TiSn3Se8, sheet, +1.5% uniaxial strain in its plane, at right angles to a shortest lattice vector, other dimensions held / HSE06 hybrid DFT / theoretical smallest valence-to-conduction band gap at the same k-point 1.227 eV / E_strain 1.804 meV per atom / uniaxial membrane stress (negative in compression) 0.930 N/m
ordered BaLaCuSe₁.₅S₁.₅ (space group Pm, No. 6), (001)-plane biaxial strain: +4.5% / r2SCAN meta-GGA / theoretical smallest valence-to-conduction band gap at the same k-point 1.282 eV
bismuthinite (Bi2S3) (space group Pnma), at 4 GPa / HSE06+D3(BJ) / theoretical smallest valence-to-conduction band gap at the same k-point 1.767 eV; vs observed: Bi2S3 (Pnma): smallest direct gap 1.7 eV (electrodeposited film)
double perovskite Sr₂YTaO₆, 8 GPa / MS-PBEl / theoretical smallest valence-to-conduction band gap at the same k-point 4.334 eV; vs observed: Sr2YTaO6 (P21/c) at ambient pressure: band gap 4.7 eV (powder, diffuse reflectance)
Ba4Ta2O9 (space group P63/m), -2.4% uniaxial strain along [1-100] / HSE06 hybrid DFT / theoretical smallest valence-to-conduction band gap at the same k-point 5.564 eV
C5H8O3 (space group C2/c) / TASK / theoretical smallest valence-to-conduction band gap at the same k-point 7.624 eV
Ca2 Hg1 O3 (space group P3̄m1, No. 164) / LC-ωPBE / theoretical smallest valence-to-conduction band gap at the same k-point 8.091 eV
Sr4SSe3 (space group Cmmm), on the lattice of Ba4SSe3 / DFT (PBEsol) / theoretical smallest valence-to-conduction band gap at the same k-point 2.313 eV
Pt3NiS8 (space group R-3m), +2.4% biaxial strain in the (10-10) plane, other dimensions held / DFT-LDA / theoretical smallest valence-to-conduction band gap at the same k-point 0.395 eV
Cd3Zn5S6Te2 (space group P3m1), +1.6% biaxial strain in the (0001) plane, other dimensions held / HSE06 hybrid DFT / theoretical smallest valence-to-conduction band gap at the same k-point 1.157 eV / E_strain 5.112 meV per atom / average in-plane stress (σxx + σyy)/2 (tensile > 0) 2.042 GPa
Cs1 N2 Sb1 (space group Fd3̄m, No. 227), 4 GPa / evGW0@r2SCAN / theoretical smallest valence-to-conduction band gap at the same k-point 2.369 eV
Cd3 Hg2 Te6 Zn1 (space group P3m1, No. 156) / DFT-LDA (remark: doubtful: the gap is so narrow that the bands may be crossed or inverted) / theoretical smallest valence-to-conduction band gap at the same k-point 0.140 eV